At the MACE-MPA-0 (machine-learned potential) level, CoAuSn$_{2}$ (No. 164) shows a bulk modulus B of 98 GPa.
At the PET-MAD-S 1.6 (machine-learned potential) level, Nb$_{2}$Mo$_{2}$CAs$_{3}$ (No. 156) shows a bulk modulus B of 186 GPa.
At the PET-OMat-S (machine-learned potential) level, AgNaSe (No. 62) shows a bulk modulus B of 40 GPa.
At the PET-OMat-S (machine-learned potential) level, Sc$_{3}$LuN (No. 221) shows a bulk modulus B of 75 GPa.
According to PET-OMAD-S (machine-learned potential), Cd4SSe2Te (C2/m) has a bulk modulus B of 60 GPa.
According to SevenNet-0 (machine-learned potential), fluorite-type AuGa$_{2}$ has a bulk modulus B of 63 GPa.
At the DFT-r2SCAN level, cubic perovskite rubidium magnesium trifluoride shows a bulk modulus B of 79 GPa.
According to PET-OMat-S (machine-learned potential), aluminium nitride has a bulk modulus B of 189 GPa. Experiment gives it a bulk modulus of 211 GPa.
According to PET-OMAD-S+D3(BJ) (machine-learned potential), InSbS$_{3}$ (No. 160) has a bulk modulus B of 50 GPa.
According to MACE-MPA-0 (machine-learned potential), Sr$_{2}$NbZrO$_{6}$ (No. 123) has a bulk modulus B of 158 GPa.
According to DFT-PBEsol, Ag2AlGaSe4 (I-4) has a bulk modulus B of 61 GPa.
At the PET-MAD-S 1.6 (machine-learned potential) level, W$_{2}$Mo$_{2}$Ge$_{3}$Si$_{5}$ (No. 6) shows a bulk modulus B of 186 GPa.
According to DFT-PBE, TaMo (No. 65) has a bulk modulus B of 225 GPa.
According to DFT-PBE, copper scandium oxide (No. 194) (with the lattice vectors of CuGaO$_{2}$) has a bulk modulus B of 217 GPa.
At the optB88-vdW level, Si$_{7}$Ge$_{4}$Sn$_{3}$ (No. 8) shows a bulk modulus B of 61 GPa.
According to PET-OMat-S (machine-learned potential), zinc-blende GaAs (F-43m) has a bulk modulus B of 59 GPa. Measurements on GaAs (F-43m) find a bulk modulus of 75.5 GPa (zincblende, 300 K).